Ca2Pt3InAl4 (P-4m2)
functional: DFT-PBEsol
density of electronic states g(E) within roughly 0.4 eV on either side of the Fermi level: 0.461 states/eV per atom

SrAu10Zn2 intermetallic (P-1)
functional: DFT-HSE06
density of electronic states g(E) within roughly 0.4 eV on either side of the Fermi level: 0.246 states/eV per atom

BaCaGa2Si2 (barium calcium gallium silicide) (P63/mmc)
functional: DFT-HSE06
density of electronic states g(E) within roughly 0.4 eV on either side of the Fermi level: 0.335 states/eV per atom

Mn3GaC (manganese gallium carbide) (R-3m)
functional: DFT-r2SCAN
density of electronic states g(E) within roughly 0.4 eV on either side of the Fermi level: 0.486 states/eV per atom
spin polarization near EF: -32.80 %
maximum site-projected spin moment: 3.142 Bohr magnetons
expt.: Mn3GaC (Pm-3m): ordered moment 1.8 μB (for Mn, neutron diffraction)

Mg5Pt6Ni (Immm), neutral Mg vacancy (site 3 of 3), 36-atom cell
functional: DFT-r2SCAN
density of electronic states g(E) within roughly 0.4 eV on either side of the Fermi level: 0.506 states/eV per atom

Nb2MoAl9 intermetallic (C2/m), neutral Mo-on-Al antisite defect (MoAl) (site 3 of 5), 36 atoms per supercell
functional: DFT-r2SCAN
density of electronic states g(E) within roughly 0.4 eV on either side of the Fermi level: 0.337 states/eV per atom
spin polarization near EF: 4.37 %
cell spin magnetic moment: 0.511 Bohr magnetons
maximum site-projected spin moment: 0.404 Bohr magnetons

Ba2Au4AlGe3 (P-4m2), Sr substituting for Ba, 12.5% Sr
functional: r2SCAN+SOC
density of electronic states g(E) within roughly 0.4 eV on either side of the Fermi level: 0.415 states/eV per atom

Ti4InSnC2 (titanium indium tin carbide) (P-6m2), Zn atom occupying an In lattice site (ZnIn), sublattice concentration 1/4
functional: DFT-r2SCAN
density of electronic states g(E) within roughly 0.4 eV on either side of the Fermi level: 0.391 states/eV per atom

La2PdZnAs2O2 (P-4m2)
functional: DFT-HSE06
density of electronic states g(E) within roughly 0.4 eV on either side of the Fermi level: 0.314 states/eV per atom

Ca4Mg3 intermetallic (R-3), neutral Ca self-interstitial (Ca_i), 28 atoms per supercell
functional: DFT-HSE06
density of electronic states g(E) within roughly 0.4 eV on either side of the Fermi level: 0.693 states/eV per atom

MgLa2Zn4Si3 (magnesium lanthanum zinc silicide) (C222)
functional: DFT-HSE06
density of electronic states g(E) within roughly 0.4 eV on either side of the Fermi level: 0.240 states/eV per atom

LaZnSi (P63/mmc), In substituting for Zn, 1 in 12
functional: SG4
density of electronic states g(E) within roughly 0.4 eV on either side of the Fermi level: 0.586 states/eV per atom

Ta2Fe3Co intermetallic (R-3m), neutral interstitial O (O_i), 24 atoms per supercell
functional: DFT-PBEsol
density of electronic states g(E) within roughly 0.4 eV on either side of the Fermi level: 1.184 states/eV per atom
spin polarization near EF: -6.53 %
cell spin magnetic moment: 11.32 Bohr magnetons
maximum site-projected spin moment: 1.287 Bohr magnetons

WRu2Zn intermetallic (Fm-3m), neutral missing Zn atom (VZn), 32 atoms per supercell
functional: HSE12s
density of electronic states g(E) within roughly 0.4 eV on either side of the Fermi level: 0.223 states/eV per atom

MoWPt4 (C2/m)
functional: DFT-r2SCAN
density of electronic states g(E) within roughly 0.4 eV on either side of the Fermi level: 0.531 states/eV per atom
excess enthalpy over a mechanical mixture of Immm WPt2 and Immm MoPt2: -1.708 meV per atom

ZnIn2Se4 (zinc indium selenide) (I41/amd)
functional: DFT-PBEsol
density of electronic states g(E) within roughly 0.4 eV on either side of the Fermi level: 0.230 states/eV per atom

HfRhPdSn (F-43m)
functional: r2SCAN+rVV10+SOC
density of electronic states g(E) within roughly 0.4 eV on either side of the Fermi level: 0.536 states/eV per atom

ZrIr2Pd intermetallic (P4/mmm), W atom occupying a Zr lattice site (WZr), sublattice concentration 1/8
functional: r2SCAN+rVV10
density of electronic states g(E) within roughly 0.4 eV on either side of the Fermi level: 0.628 states/eV per atom

Hf2TaS4Se2 (P-3m1)
functional: vdW-DF-C09
density of electronic states g(E) within roughly 0.4 eV on either side of the Fermi level: 0.264 states/eV per atom

Ba2LaTi2O7 (barium lanthanum titanium oxide) (I4/mmm), neutral missing Ba atom (VBa), 24 atoms per supercell
functional: DFT-PBEsol
density of electronic states g(E) within roughly 0.4 eV on either side of the Fermi level: 0.000 states/eV per atom

NbMo7 intermetallic (R-3m), neutral missing Mo atom (VMo) (site 3 of 3), 32 atoms per supercell
functional: r2SCAN-L
density of electronic states g(E) within roughly 0.4 eV on either side of the Fermi level: 0.637 states/eV per atom

Pd6BBi2 (Fm-3m), Sn atom occupying a Bi lattice site (SnBi), sublattice concentration 1/8
functional: DFT-PBEsol
density of electronic states g(E) within roughly 0.4 eV on either side of the Fermi level: 0.615 states/eV per atom

gamma-MoC (P-6m2), Ta substituting for Mo, 1 in 18
functional: rev-vdW-DF2
density of electronic states g(E) within roughly 0.4 eV on either side of the Fermi level: 0.261 states/eV per atom

Fe5Si3 (iron silicide) (P63/mcm), Ir atom occupying a Si lattice site (IrSi), sublattice concentration 1/12
functional: MVS
remark: doubtful: the cells may differ in a second way, such as a distortion that only some of them made, so their differences needn't come from the stated change
density of electronic states g(E) within roughly 0.4 eV on either side of the Fermi level: 0.663 states/eV per atom
spin polarization near EF: -58.38 %
cell spin magnetic moment: 47.11 Bohr magnetons
maximum site-projected spin moment: 2.982 Bohr magnetons